Calculated properties

AlN, nanosheet by r2SCAN+D4 => lowest zone-center optical phonon frequency (negative if imaginary) 440.6 cm^-1
α-quartz SiO2, +2% biaxial strain in the (0001) plane by PBE+D3(BJ) => calculated band gap 5.83 eV; vs expt.: unstrained SiO2 (hexagonal, P3121): band gap 8.9 eV (direct)
W5Ge3 in P63/mcm, No. 193, -0.5% biaxial strain in the (10-10) plane by DFT (PBEsol) => unit cell dimension c 5.118 Å, ρ_calc 15.71 g/cm3, mean nearest-neighbour distance 2.544 Å, shortest W–X distance (X in the first shell) 2.536 Å, longest center-to-vertex distance in the W coordination polyhedron 3.217 Å, perpendicular strain ε⊥ along the (10-10) normal 0.488 %
SnTi2BaO6 in Fm-3m, No. 225 by MACE-MPA-0 (machine-learned potential) => V/N 12.7 Å3/atom
ZrS2, sheet, +1% biaxial strain in its plane by DFT-LDA => EA 5.53 eV
Au3Ag3Sn2 in P-6m2 by LAK (remark: doubtful: it includes the strain energy of another functional's geometry) => formation energy 0.14 eV/atom
Li4BN2Cl in P4/mmm, No. 123 by PET-MAD-S 1.6 (machine-learned potential) => elastic modulus C11 63.05 GPa, elastic modulus C12 44.57 GPa, elastic modulus C13 -0.03 GPa, elastic modulus C33 0.34 GPa, elastic modulus C44 0.06 GPa
D022 GaMn3 in I4/mmm, No. 139, +1% uniaxial strain along [100] by DFT (PBE) => mean density of states in a window of roughly ±0.2 eV centred on EF 0.721 states/eV per atom, mean Fermi speed 3.133 10⁵ m/s, spin polarisation in the vicinity of the Fermi level -51.93 %, maximum spin magnetic moment on a single atom 3.171 μB; vs expt.: unstrained GaMn3 (I4/mmm): ordered moment 2 μB (powder, for Mn, neutron diffraction)
face-centered cubic Pt by DFT (PBEsol) => mean density of states in a window of roughly ±0.2 eV centred on EF 1.797 states/eV per atom, mean Fermi speed 4.339 10⁵ m/s
TiCO4 in Cmmm, No. 65 by DFT (PBEsol) (remark: without LO-TO splitting) => maximum zone-center phonon frequency (no LO-TO splitting) 875 cm^-1
Pt5CoFe6 in P4/mmm, No. 123 by DFT (PBE) => net spin moment 1.69 μ_B/atom
SnPbP2 in P-6m2, No. 187 by rSCAN (remark: doubtful) => mean density of states in a window of roughly ±0.2 eV centred on EF 0.184 states/eV per atom
Re7V3 in P3m1, No. 156 by MACE-MPA-0 (machine-learned potential) => V/N 14.8 Å3/atom
rocksalt SiC, +3% biaxial strain in the (001) plane by non-SCC DFTB (tight binding) => total energy per atom referenced to zero strain 85.37 meV atom⁻¹, mean in-plane stress (negative in compression) 36.05 GPa
B2 AlRu in Pm-3m by DFT (PBE) => V/N 13.6 Å3/atom; vs expt.: volume 13.39 Å³/atom (diffraction)
HfC in R3m, No. 160, -2.4% biaxial strain in the (11-20) plane by DFT (PBEsol) => perpendicular strain ε⊥ along the (11-20) normal 3.755 %